A neutral Al-on-Ti antisite in TiAl2 (space group Pmmn) (24-atom cell) was studied in DFT (r2SCAN), where its average DOS within approximately ±0.4 eV of the Fermi level equals 0.597 states/eV per atom.
Within DFT (r2SCAN), the (010) surface of Rb2TiBr4I2 (space group C2/m) (7.5 Å film) is found to have a valence band maximum below the vacuum level of 6.43 eV.
ordered MoS1.5Se0.5 (space group P-6m2, #187) was studied in DD-r²SCANH, where its calculated largest gap near E_F equals 1.200 eV and its calculated ε(lowest unoccupied) − ε(highest occupied) equals 1.200 eV. Measurements on MoS1.5Se0.5 (alloy, P63/mmc) find an optical gap of 1.79 eV (1 layer, photoluminescence).
Within hybrid DFT (HSE06), iron incorporated on the bismuth sublattice (Fe_{Bi}) (7-fold site) in bismuth orthoniobate (BiNbO4) (space group P-1, #2) (on 1 of 4 sublattice sites) is found to have a calculated largest gap near E_F of 3.264 eV, a calculated ε(lowest unoccupied) − ε(highest occupied) of 3.264 eV, a net spin magnetization integrated over the cell of 5 μ_B and a largest on-site spin moment of 4.081 μ_B. Measurements on undoped BiNbO4 (P-1) find a band gap of 3.36 eV (powder, diffuse reflectance).
Within DFT (r2SCAN), the (100) surface of YAg8 (space group I4/mmm) (8.8 Å film) (remark: doubtful) is found to have an average DOS within approximately ±0.2 eV of the Fermi level of 0.480 states/eV per atom.
Within DFT (r2SCAN), magnesium orthogermanate (Mg2GeO4) (space group R-3, #148) is found to have an ω_max(Γ) of the simulation cell of 824.3 1/cm.
Na2AgTl3S6 (space group C2/m, #12) was studied in hybrid DFT (HSE06), where its volume equals 21.7 A^3/atom.
VMoS3Se (space group Cm, #8) was studied in r²SCAN+D3(BJ), where its calculated energy band gap equals 0.00 eV.
Ti substituting for Fe in FeSn2 (space group I4/mcm) (25% Ti) was studied in DFT (r2SCAN) (remark: not the ground state; doubtful), where its average DOS within approximately ±0.4 eV of the Fermi level equals 0.530 states/eV per atom, its spin polarization near the Fermi level equals -17.84 %, its net spin magnetization integrated over the cell equals 5.175 μ_B and its largest on-site spin moment equals 2.639 μ_B.
A thin film exposing the (110) face of ordered LaAs0.5Sb0.5 (t_film ≈ 9 Å, surface ∥ parent {100}_cubic, outermost La → Sc) was studied in DFT (PBEsol), where its ⟨d_NN⟩ equals 2.887 Å, its thickness excluding van der Waals radii equals 6.294 Å and its nearest-neighbour distance from a substitution site to the rest of the slab equals 2.649 Å.
Antimony incorporated on the arsenic sublattice (Sb_{As}) in Sr2Ru2As2N (space group C2/m, #12) (on 1 of 8 sublattice sites) was studied in r²SCAN+SOC (remark: doubtful: it includes the strain energy of another functional's geometry), where its substitutional energy equals 0.69 eV.
Within hybrid DFT (HSE06), Si substituting for Ga (site 3 of 8) in Ga8Se5S3 (space group P3m1) (12.5% Si) is found to have a calculated ε(lowest unoccupied) − ε(highest occupied) of 0.000 eV.
Within DFT (PBEsol), a thin film exposing the (001) face of Mo2Pd3 (t_film ≈ 10 Å, surface ∥ parent {100}_cubic, outermost Pd → Pt) is found to have a ⟨d_NN⟩ of 2.677 Å, a thickness excluding van der Waals radii of 7.783 Å and a nearest-neighbour distance from a substitution site to the rest of the slab of 2.667 Å.
CsScS2 (space group R3m) was studied in HISS, where its calculated energy band gap equals 3.22 eV.
Within HSE06+SOC, a neutral interstitial hydrogen atom (H_{i}) in RbScHgBr6 (space group P312, #149) (cell size N_atoms = 27) (remark: doubtful: the cells may be in different spin or electronic states, so their differences needn't come from the stated change) is found to have a calculated largest gap near E_F of 1.857 eV.
A thin film exposing the (0001) face of Sc4Co2Au (slab thickness of about 14 Å, indexed in the ordered cell, Sc atoms nearest the surface replaced with Y) was studied in DFT (r2SCAN), where its average DOS within approximately ±0.2 eV of the Fermi level equals 0.602 states/eV per atom.
Gallium incorporated on the antimony sublattice (Ga_{Sb}) in Sb2Se2Te (space group R-3m, #166) (on 1 of 26 sublattice sites) was studied in DFT (r2SCAN) (remark: doubtful: it includes the strain energy of another functional's geometry), where its substitutional energy equals -0.61 eV.
A neutral antimony-on-titanium antisite defect (Sb_{Ti}) in TiV5Sb2 (space group P-4m2, #115) (cell size N_atoms = 32) was studied in DFT-LDA, where its average DOS within approximately ±0.4 eV of the Fermi level equals 0.984 states/eV per atom.
The (100) surface of CsCuSe (space group Cmcm) (5.4 Å film) was studied in r²SCAN+rVV10+SOC, where its EA equals 0.59 eV.
Within hybrid DFT (HSE06), the (100) face of Cs2RhF4Cl2 (space group I4/mmm, #139) (slab thickness = 10.4 Å) is found to have a largest on-site spin moment of 0.695 μ_B.
Within DFT (PBEsol), CaTi2Ir2 (space group I4/mmm, #139) is found to have an average DOS within approximately ±0.2 eV of the Fermi level of 0.809 states/eV per atom, a G_H of 35.86 GPa, an E_Hill of 99.01 GPa, an elastic stiffness constant C11 of 162.4 GPa, an elastic stiffness constant C12 of 128.5 GPa and an elastic stiffness constant C13 of 112.1 GPa.
Selenium incorporated on the bromine sublattice (Se_{Br}) (next to 2 Ca) in Rb2CaBr4 (space group C2/m, #12) (on 1 of 20 sublattice sites) was studied in hybrid DFT (HSE06), where its substitutional energy equals 2.51 eV.
The (001) surface of Ba3SnCl2 (space group Immm) (13.7 Å film) was studied in DFT (r2SCAN), where its valence band maximum below the vacuum level equals 1.63 eV.
ZrTi3N (space group Pm-3m) was studied in SG4, where its average DOS within approximately ±0.4 eV of the Fermi level equals 0.999 states/eV per atom.